Calculated properties

At the MVS level, Au replacing Pt in L12-ordered CoPt3 (site fraction 1/24) (remark: doubtful) shows a total spin magnetic moment of the cell of 30.06 μB.

At the r2SCAN level, Fe replacing Cu in CuMg3Y2 (R-3m) (site fraction 1/4) (remark: doubtful) shows a total spin magnetic moment of the cell of 2.685 μB.

At the r2SCAN level, Sc replacing Mn in CrB-type BMn (site fraction 1/12) shows a DOS within ~0.4 eV of E_F of 0.379 states/eV per atom, a spin polarization around the Fermi energy of 4.35 %, a total spin magnetic moment of the cell of 22.55 μB and a largest local magnetic moment (spin contribution) of 2.267 μB.

According to r2SCAN, SrWO4 (C2/c) has a lattice parameter a of 7.698 Å, a cell length b of 11.94 Å and a length of lattice vector c of 5.443 Å.

At the mBEEF level, AlY2Zn(110) (Fm-3m) (film 5.0 angstroms in thickness) (remark: doubtful: it includes the strain energy of another functional's geometry) shows a surface formation energy of 1.12 J m⁻².

According to r2SCAN+SOC, the (10-10) surface of ZrCu2Sn (P63/mmc) (7.4 Å film) has a DOS within ~0.2 eV of E_F of 0.456 states/eV per atom.

According to r2SCAN, Ag3Cu(11-20) (P-6m2) (film 7.0 angstroms in thickness) has an average nearest-neighbor distance of 2.653 Å, a film thickness (nucleus to nucleus) of 5.699 Å and a shortest interatomic distance of 2.411 Å.

According to LDA, GeTiV(001) (P4/nmm) (film 14.0 angstroms in thickness) has a DOS within ~0.2 eV of E_F of 1.357 states/eV per atom and a largest local magnetic moment (spin contribution) of 0.000 μB.

According to r2SCAN, Na replacing K in Cl2FrK (R-3m) (site fraction 1/7) has a substitutional energy of 0.57 eV.

At the PBEsol level, Cd2S4SeZn3(100) (Imm2) (film 7.9 angstroms in thickness) shows a calculated E_g (direct) of 1.845 eV.

According to HSE06, TiMoAl4 (Imma) has a magnetic moment per atom of 0.09 μB per atom.

According to PBEsol, B2Hf2Mn (P4/mbm) has a stiffness matrix element C33 of 412.1 GPa, a stiffness matrix element C44 of 197.0 GPa, a VRH Poisson's ratio of 0.204, an aggregate compressional wave velocity V_P of 6.075 km s⁻¹, a transverse acoustic velocity v_T in polycrystalline form of 3.704 km s⁻¹ and an elastic Debye temperature θ_D of 531.3 K.

According to PBEsol, P replacing C (next to 4 Si) in C3Si2W (P3m1) (site fraction 1/12) has a DOS within ~0.4 eV of E_F of 0.321 states/eV per atom.

At the PBEsol level, Ti3CoAl8 (P2/m) shows a DOS within ~0.4 eV of E_F of 0.489 states/eV per atom.

According to BEEF-vdW, Sc substituting for Ti in Heusler TiPd2Al (Fm-3m) (1 in 8) has a substitutional energy of -0.87 eV.

At the PBEsol+DMFT level, Co2NiRh(110) (P4mm) (film 3.6 angstroms in thickness) shows a highest long-lived on-site d-electron moment in the paramagnetic (PM) phase of 1.588 μB, a maximum equal-time d-shell moment of 1.870 μB and a quasiparticle mass enhancement 1/Z of 4.914.

At the r2SCAN level, Al replacing Hg (next to 2 Se and 2 Te) in Hg2SeTe5Zn4 (Cm) (site fraction 1/6) (remark: doubtful) shows a substitutional energy of -0.25 eV.

According to r2SCAN, HgS3Zn2 (P3m1) has an average electron effective mass of 0.14 m_e.

At the r2SCAN level, W replacing Sc (next to 3 C) in C3OSc8 (R-3m) (site fraction 1/16) shows a substitutional energy of 0.84 eV.

Experiment gives undoped Cu2CdGeSe4 (I-42m) a band gap of 1.29 eV (300 K). At the HSE06 level, Sb substituting for Ge in stannite Cu2CdGeSe4 (I-42m) (1 in 4) shows a calculated maximum bandgap in the neighbourhood of the Fermi energy of 0.249 eV and a calculated E_LUMO − E_HOMO of 0.000 eV.

According to HSE06, Ge4HfPd4Zr3 (Pm) (remark: doubtful: it includes the strain energy of another functional's geometry) has a ZrPdGe–HfPdGe mixing energy (Pnma endmembers as reference) of -1.365 meV per atom.

At the r2SCAN level, the (10-10) surface of NbIrIn (P-62m) (13.3 Å film) shows a work function of 4.45 eV.

At the PBEsol level, Pb replacing Al in Al2Ir3Mn (P4/mmm) (site fraction 1/8) (remark: doubtful) shows a substitutional energy of 4.45 eV.

At the r2SCAN level, Bi2Pd6SbSr3 (P-3m1) shows a lattice parameter a of 5.986 Å and a length of lattice vector c of 9.287 Å.

According to r2SCAN+D3(BJ)-ATM, the (100) surface of CuTa2O6 (Imm2) (8.5 Å film) (remark: doubtful: it includes the strain energy of another functional's geometry) has a surface formation energy of 1.28 J m⁻².

According to SevenNet-l3i5 (machine-learned potential), AgBaSn (P4/nmm) has a V/N of 32.4 A^3/atom.

According to PBEsol, Cl6K2Pu (C2/m) has an E_f of -1.92 eV atom⁻¹.

According to PBEsol, FePt4(100) (I4/m) (film 12.2 angstroms in thickness) has a work function of 5.27 eV.

According to LDA, the (010) surface of Pb5S3Te2 (R-3m) (6.5 Å film) (remark: doubtful: it includes the strain energy of another functional's geometry) has a surface formation energy of 0.61 J m⁻².

According to SevenNet-l3i5 (machine-learned potential), a neutral Se-on-Zr antisite in Hf2ZrSe2Te4 (P3m1) (36-atom cell, from the pure elements) (remark: doubtful: it includes the strain energy of another functional's geometry) has a defect formation energy of 3.97 eV.

At the r2SCAN level, a neutral vacancy on the La sublattice (next to 6 Se) in La3SSe2 (P-3m1) (24-site supercell) shows a DOS within ~0.4 eV of E_F of 0.484 states/eV per atom.

According to BEEF-vdW, a (001) film of MoCoNi2 (about 8 Å thick ({0001} on the underlying hexagonal axes), with Ir for the outermost Co) has a work function of 5.41 eV.